Simulation summary

Cr₂AlAs in P2₁, #4, +3% biaxial strain in the (100) plane, other dimensions held
functional: rSCAN
magnetic moment: 0.97 μB per atom

AgSbV₂O₆ in R3, #146
functional: PBE
magnetic moment: 0.20 μB per atom

ReSbBr in P-6m2, #187
functional: rVV10
magnetic moment: 0.18 μB per atom

Li₂FeTe₂ in P-4m2, #115, spins ferromagnetic
functional: PBEsol
magnetic moment: 0.80 μB per atom

Mn₂Co₃O₈ in Cmce, #64
functional: r²SCAN
magnetic moment: 0.54 μB per atom

MnBi in P6₃/mmc, #194, at 3 GPa
functional: revTPSS
magnetic moment: 1.71 μB per atom
observed: MnBi (low-temperature phase (LTP), P63/mmc) at ambient pressure: saturation moment per atom = 1.9 μB (low temperature, approximate, magnetometer)

VSnPtSe₆ in P3m1, #156, +1% uniaxial strain along [11-20]
functional: LDA
magnetic moment: 0.14 μB per atom

EuMgSi in Pnma
functional: PBE+U
magnetic moment: 0.00 μB per atom
observed: saturation moment per atom = 2.3 μB (powder, 3 K, vibrating sample magnetometry)

tetrataenite (FeNi)
functional: r²SCAN
magnetic moment: 1.70 μB per atom
observed: Fe0.5Ni0.5 (alloy, Fm-3m): saturation moment per atom = 1.69 μB (experimental value quoted from Swartzendruber et al.)

VMoN2 in P4/mmm
functional: LDA
magnetic moment: 0.00 μB per atom

Mn₆FeNi₇ in P4/mmm, #123, -4.5% biaxial strain in the (001) plane, other dimensions held
functional: PBE
magnetic moment: 2.07 μB per atom

YFeO3 in P63/mmc
functional: HSE06
remark: not the ground state
magnetic moment: 1.00 μB per atom

CuNiO₂ in P2/m, #10, on the lattice of MnNiO2
functional: LDA
magnetic moment: 0.00 μB per atom

Pd₃PtNi₈ in C2/m, #12
functional: WC
magnetic moment: 0.55 μB per atom

Nb₆Co₇ μ phase
functional: LDA
magnetic moment: 0.00 μB per atom

LiV8Ag3 in P4/mmm
functional: PBE
magnetic moment: 0.00 μB per atom

PbBi₂RuO₆ in R32, #155, at 6 GPa
functional: PBE
magnetic moment: 0.20 μB per atom

NiMn in P4/mmm, #123, on the lattice of PtMn
functional: PBE
magnetic moment: 0.00 μB per atom

PdCo₃ in P-6m2, #187
functional: PBEsol
magnetic moment: 1.36 μB per atom

La₂CuVO₆ in P4/mmm, #123
functional: WC
magnetic moment: 0.08 μB per atom

MnTe in P63/mmc
functional: HSEsol
remark: not the ground state
magnetic moment: 2.31 μB per atom

Rb₂CoP₂O₇ in Cc, #9
functional: PBE+U
magnetic moment: 0.00 μB per atom

CsMnSb in P4/nmm, #129
functional: HSE06
magnetic moment: 0.00 μB per atom

Zr3Ni2Zn in Fd-3m
functional: PBE
magnetic moment: 0.00 μB per atom